Calculated properties

r²SCAN+SOC gives La1 Si1 Zn1(110) in I4₁md (6.0 Å thin film) (remark: doubtful: it includes the strain energy of another functional's geometry) a γ_surf of 1.14 J m-2.

r2SCAN meta-GGA gives a Re atom occupying a Nb lattice site in cubic double perovskite Sr₂AlNbO₆ (substituted fraction x = 1/4) (remark: doubtful: two programs disagree under PBEsol) a highest spin moment of any atom of 1.558 Bohr magnetons.

HSE06 hybrid DFT gives Pd3 Ta1(101̄1) in P6₃/mmc (13.2 Å thin film) a theoretical band-gap energy of 0.00 eV.

r²SCAN+rVV10 predicts that a Ni atom occupying a Cu lattice site (next to 4 Al and 8 Cu) in Al4 Cu5 in I4/mmm (substituted fraction x = 1/15) has a substitution energy of -0.72 eV.

HSE06 hybrid DFT predicts that Hf4 Ni1 Sn1(101) in P4/mcc (8.4 Å thin film) (remark: doubtful: it includes the strain energy of another functional's geometry) has a γ_surf of 1.67 J m-2.

r2SCAN meta-GGA predicts that a sheet of TaGaOCl4 in C2 (2 layers) has a CBM depth below vacuum of 5.01 eV.

r2SCAN meta-GGA predicts that Sb substituting for Sn (site 1 of 2) in Ba2AuSn3 in Fmmm (1 in 12) has a DOS near EF (about ±0.4 eV) of 0.342 states/eV per atom.

DFT (PBEsol) gives a neutral Ga-site vacancy (next to 5 Au) in Au3 Ga2 Y1 in P1̄ (24-site supercell) a DOS near EF (about ±0.4 eV) of 0.403 states/eV per atom.

BEEF-vdW gives an Au atom occupying a Pt lattice site in Ge1 Pt1 Sc1 in Pnma (substituted fraction x = 1/8) (remark: doubtful: it includes the strain energy of another functional's geometry) a substitution energy of 1.19 eV.

HSE06 hybrid DFT predicts that Al2 As3 Ga1 in P6₃mc has an atomic volume of 22.9 Å3/atom.

DFT (PBEsol) predicts that As1 Ba2 Bi1 Hg1(100) in Cmc2₁ (9.6 Å thin film) has a CBM depth below vacuum of 3.10 eV.

SG4 predicts that the (100) surface of Pt4CuAl3 in Fmmm (9.9 Å film) has an electron work function of 4.83 eV.

DFT (PBEsol) gives Al5 Mg1 Sc4(101) in P4/mmm (9.3 Å thin film) an electron work function of 3.65 eV.

r2SCAN meta-GGA predicts that Pt substituting for Fe (site 2 of 2) in Mn3Fe4 in R3 (1 in 20) (remark: doubtful: two programs disagree under PBEsol) has a DOS near EF (about ±0.4 eV) of 0.798 states/eV per atom, a spin polarization near the Fermi level of -32.75 % and a net μ_spin per cell of 58.2 Bohr magnetons.

TASK predicts that B1 O2 Se1 Y1(100) in Cmc2₁ (8.4 Å thin film) has an E_vac − E_VBM of 5.10 eV.

r2SCAN meta-GGA predicts that O6 Pb2 Ru1 Sr1(001) in P2₁/c (16.6 Å thin film) (remark: doubtful) has an electron work function of 4.02 eV.

r²SCAN+SOC gives a Mo atom occupying a Nb lattice site (site 1 of 2) in As1 B2 Nb4 Sn1 in P6̄m2 (substituted fraction x = 1/16) a DOS near EF (about ±0.4 eV) of 0.337 states/eV per atom.

r2SCAN meta-GGA predicts that F6 Mn1 Na1 Rb2 in I4/mmm has a unit cell dimension a of 5.873 Å and a lattice constant c of 8.706 Å. In experiments on it, a = 5.915, c = 8.66 Å (diffraction).

DFT (PBEsol) predicts that Co2 In1 Ta1(110) in Fm3̄m (6.4 Å thin film) has an electron work function of 4.59 eV.

r²SCAN+D3(BJ)-ATM predicts that Cs2SrSn2Se4 in C2/m has an atomic volume of 34.7 Å3/atom.

HSE06 hybrid DFT predicts that Cl1 Cs2 F1 in P4/mmm has a theoretical band-gap energy of 6.41 eV.

HSE06 hybrid DFT gives a B atom occupying a C lattice site (next to 3 Mo and 1 Ta) in C3 Mo1 Si1 Ta1 in P3m1 (substituted fraction x = 1/12) (remark: doubtful: the average over energy may be far from the value at the Fermi level itself, and can even change the other way) a DOS near EF (about ±0.4 eV) of 0.302 states/eV per atom.

r2SCAN meta-GGA gives a neutral interstitial Cu atom in Be1 Hg1 Te4 Zn2 in I4̄ (vs. pure elements, 32 atoms/cell) a defect formation enthalpy ΔHf of 2.15 eV.

r2SCAN meta-GGA gives As1 La1 Sb1 Y1 in R3m a formation energy per atom of -1.63 eV per atom.

OFR2 gives Ce2CuPtIn in Pmc21 (remark: doubtful: it includes the strain energy of another functional's geometry) an energy relative to the composition-weighted average of Ce₂Pt₂In and Ce₂Cu₂In in their P4/mbm forms of -21.67 meV/atom.

DFT (PBEsol) gives a Ca atom occupying a K lattice site in F6 K2 U1 in P6̄2m (doped with 25% calcium) a unit cell dimension a of 6.379 Å, a lattice constant c of 3.687 Å, an average distance from the dopant site to its 9 nearest neighbors of 2.483 Å and a per-atom volume change ΔV/V0 of -4.906 %.

r2SCAN meta-GGA predicts that an In atom occupying an Au lattice site in L12 AuCu₃ (substituted fraction x = 1/8) (remark: doubtful) has a substitution energy of 0.40 eV.

RS-DDH predicts that a neutral native Mg interstitial in Mg1 Na2 Se4 Zr1 in P2/m (32-site supercell) has a theoretical largest energy gap near the Fermi level of 1.212 eV, a net μ_spin per cell of 0.000 Bohr magnetons and a highest spin moment of any atom of 0.000 Bohr magnetons.

DFT (PBEsol) gives Ge1 Hf2 Mn3(101̄0) in P6₃/mmc (12.8 Å thin film) a magnetic moment of 0.37 μB per atom.

DFT (PBEsol) predicts that Fe1 Ge1 Nb1 in Pnma has a DOS near EF (about ±0.4 eV) of 0.835 states/eV per atom.

DFT-LDA predicts that a two-dimensional (2D) nanosheet of Cl4 Li1 Tl1 in C2/m (2L) has a me* of 0.53 mₑ.

r2SCAN meta-GGA predicts that Mg4 Zn3 in P6/mmm has a DOS near EF (about ±0.4 eV) of 0.304 states/eV per atom.